Calculated properties

HISS run on Si4CGe3 (P3m1) finished: mean atomic volume = 18 Å³/atom
r2SCAN meta-GGA run on Zr2RuSi2 (Immm), +1% uniaxial strain along [001] finished: mean atomic volume = 17 Å³/atom
HISS run on LaPdSiN (P4/nmm) finished: mean atomic volume = 16 Å³/atom
AM05 run on ordered Mg0.5Hg0.5O (R-3m), at 4 GPa finished: mean atomic volume = 13 Å³/atom
r2SCAN meta-GGA run on RbAgF5 (C2/m) (remark: doubtful: two programs disagree under PBEsol) finished: mean atomic volume = 16 Å³/atom
DFT (PBEsol) run on BaZrN2 (P4/nmm), at 4 GPa finished: mean atomic volume = 17 Å³/atom
PET-MAD-S 1.6 (machine-learned potential) run on K2NaIrF6 (Fm-3m) finished: mean atomic volume = 15 Å³/atom
rVV10 run on ordered Zr0.5Ti0.5SeTe (P3m1), +0.5% uniaxial strain along [11-20] finished: mean atomic volume = 27 Å³/atom
HSE03 run on Mo2IrSi3 (P4/mmm) finished: mean atomic volume = 13 Å³/atom
PET-MAD-S 1.6 (machine-learned potential) run on WRh7 (Fm-3m) finished: mean atomic volume = 14 Å³/atom
LAK run on Ti3Cr2 (R-3m) finished: mean atomic volume = 15 Å³/atom
PET-OMat-S (machine-learned potential) run on C40 vanadium disilicide (P6422) finished: mean atomic volume = 13 Å³/atom [expt.: volume 12.82 Å³/atom (diffraction)]
MACE-MPA-0 (machine-learned potential) run on Sr3Ca2Bi2O2 (P-4m2) finished: mean atomic volume = 28 Å³/atom
r2SCAN meta-GGA run on In2GaAsBi2 (Imm2) finished: mean atomic volume = 33 Å³/atom
revTPSS run on ordered Sr0.5Ca0.5O (P4/mmm), 1 + 1 superlattice finished: mean atomic volume = 16 Å³/atom
N12 run on SrCa3Ag6Ge2 (R3m) (remark: doubtful: it relaxed to a cell whose proportions differ from the given one's by over 8%) finished: mean atomic volume = 22 Å³/atom
rVV10 run on Sb4O2S2TeSe (Cm), +1% uniaxial strain along [010] finished: mean atomic volume = 25 Å³/atom
DFT (PBEsol) run on NbV2Si6 (C222) finished: mean atomic volume = 13 Å³/atom
rVV10 run on SnWS3Se (P3m1) finished: mean atomic volume = 22 Å³/atom
r2SCAN meta-GGA run on CoAl2 (Fm-3m) finished: mean atomic volume = 15 Å³/atom
HSE06 hybrid DFT run on Ti4Cr (I4/m) finished: mean atomic volume = 16 Å³/atom
SCAN run on Li2Mg2SbBi (P4mm) finished: mean atomic volume = 25 Å³/atom
DFT (PBEsol) run on ScTa2Ga4 (I4/mmm) finished: mean atomic volume = 17 Å³/atom
DFT (PBEsol) run on B2 YZn finished: mean atomic volume = 22 Å³/atom [expt.: volume 22.90 Å³/atom (diffraction)]
AM05 run on AlAgSeS (P3m1) finished: mean atomic volume = 19 Å³/atom
HSE06 hybrid DFT run on Cs2OsO2F4 (C2/m) finished: mean atomic volume = 20 Å³/atom
vdW-DF2 run on Li2MgSnS4 (P2/m) finished: mean atomic volume = 20 Å³/atom
optB86b-vdW run on Na2YSbO4 (P2/m) finished: mean atomic volume = 14 Å³/atom
PET-OMAD-S (machine-learned potential) run on Na2LiPb (F-43m) finished: mean atomic volume = 25 Å³/atom
DFT (PBEsol) run on LaCo2PbSi (I4mm) finished: mean atomic volume = 18 Å³/atom
PET-OMat-S (machine-learned potential) run on TiBiSe2 (P-6m2) finished: mean atomic volume = 25 Å³/atom
vdW-DF-C09 run on ScCu4Al (F-43m) finished: mean atomic volume = 14 Å³/atom